Computed values

DFT (PBEsol) predicts that Nb₅Si₃ in I4/mcm has a ΔH_f of -0.74 eV per atom. In experiments on it, the formation enthalpy is -486 kJ/mol, or -0.629 eV/atom (298 K).
BEEF-vdW gives CdK₃B₅O₁₀ in P2₁/c a ΔH_f of -2.25 eV per atom.
vdW-DF3-opt2 predicts that NaCaB5O6(OH)6·5H2O in P-1 has a V/N of 8.3 Å³ per atom. As measured, it has a volume of 8.61 Å³/atom (diffraction).
DD-RSH-CAM with spin-orbit coupling predicts that GaSb-I (structure relaxed with r2SCAN+rVV10) has a calculated smallest direct band-gap energy E_g,dir of 0.75 eV. As measured, GaSb (F-43m) has a band gap of 0.7 eV (sphalerite).
QSGW gives rhombohedral perovskite CsGeBr₃ (structure relaxed with r2SCAN+rVV10) a calculated energy gap of 2.70 eV.
hybrid DFT (HSE06) predicts that CdP₄ in P2₁/c (with r2SCAN cell and atomic positions) has a calculated energy gap of 1.04 eV. In experiments on it, the band gap is 0.91 eV.
MS2 gives Cr₂ZnO₄ in Fd-3m a V/N of 10.3 Å³ per atom. As measured, it has a volume of 10.32 Å³/atom (298 K, diffraction).
diffusion Monte Carlo gives sanmartinite (WZnO₄) (with r2SCAN cell and atomic positions) a cohesive energy per atom of 5.49 eV per atom.
BLYP predicts that tetragonal scheelite VBiO₄ (remark: of the electrons alone, at long wavelengths) has a refraction index of 2.60 and a Δn of 0.216. In the lab, VBiO4 (phase not stated) shows a refractive index of 2.45 (single crystal, at 670 nm, mean refractive index).
r²SCAN+D4 gives Mn2SiO4 in Pnma an elastic tensor component C33 of 258 GPa, an elastic tensor component C44 of 50.6 GPa and an elastic tensor component C66 of 41.4 GPa.
CAM-B3LYP predicts that β-GaS (structure relaxed with r2SCAN+rVV10) has a calculated energy gap of 5.07 eV. Experiment gives it a band gap of 2.5 eV.
DFT (r2SCAN) gives L12 Rh₃Zr in Pm-3m a bulk elastic modulus of 229 GPa.